DFT results

Compound, Symmetry, Case, Method, Remark, Result, expt.
Sb2STe2, -, "neutral Sb-site vacancy (VSb) (3-fold site) in a sheet, 35-atom cell, from the pure elements", PBE, doubtful: it includes the strain energy of another functional's geometry, formation energy 1.20 eV, -
Li3Cl2Br, P3m1, "neutral Cl-on-Br antisite (site 1 of 2), 36-atom cell", PBE, -, mean outward shift of the defect site's first shell of neighbours -0.128 Å; largest shift of a host atom 0.148 Å, -
tetragonal LaYAl2O6, No. 123, -, PBEsol, -, density 6.091 g/cm³; mean distance to the nearest neighbour 2.011 Å; mean distance from La to its 12 nearest neighbours 2.648 Å; mean distance from Y to its 12 nearest neighbours 2.614 Å, -
zincblende MgSe, No. 216, "(110) surface, 6.3 Å film", HSE06@PBE, -, electron affinity 3.02 eV, -
Al2AsP, P4/mmm, -, rSCAN, doubtful, density of states within about 0.4 eV of the Fermi level 0.305 states/eV per atom, -
orthorhombic HgZn3Se2Te2, No. 25, -, PBEsol, -, calculated widest gap near the Fermi level 0.257 eV; calculated gap between filled and empty levels 0.257 eV, -
cubic GaNb4Se8, No. 216, "Te replacing Se (TeSe) (3-fold site), 12.5% Te", r2SCAN, -, lattice constant a 10.56 Å; mean distance from the doped site to its 3 nearest neighbours 2.729 Å; change in volume per atom 2.118 %, -
tetragonal NaPb2LaTi4O12, No. 111, -, MACE-MPA-0 (machine-learned potential), -, highest zone-centre vibration of the computed cell 790.7 cm⁻¹, -
orthorhombic FeB, No. 62, "(001) surface, 4.0 Å film", MS2, -, magnetic moment 1.03 μB per atom, -
tetragonal BaNbMnAs2, No. 119, "(100) surface, 6.0 Å film", PBE, doubtful: it includes the strain energy of another functional's geometry, surface energy 1.20 J/m², -
monoclinic Co3Ni2Si10, No. 12, "(001) surface, 8.1 Å film", LDA, doubtful: it includes the strain energy of another functional's geometry, surface energy 2.40 J/m², -
monoclinic Ba2FeNiF8, No. 8, -, PBEsol, -, largest spin moment on one atom 3.762 μB, -
ZnCd3Te4, P-43m, -, PET-OMat-S (machine-learned potential), -, formation energy -0.46 eV per atom, -
monoclinic Cd5S2SeTe2, No. 8, "Br replacing Te (BrTe) (site 2 of 2), 1 in 6", r2SCAN, -, lattice constant a 7.595 Å; lattice constant b 4.381 Å; lattice constant c 18.20 Å; mean distance from the doped site to its 4 nearest neighbours 2.925 Å; change in volume per atom 0.576 %, -
tetragonal AlCu, No. 123, -, PBE, -, volume 13.6 Å³ per atom, AlCu (C2/m): volume = 14.03 Å³/atom (diffraction)
tetragonal NiRu, No. 123, -, PBEsol, -, formation energy 0.16 eV per atom, -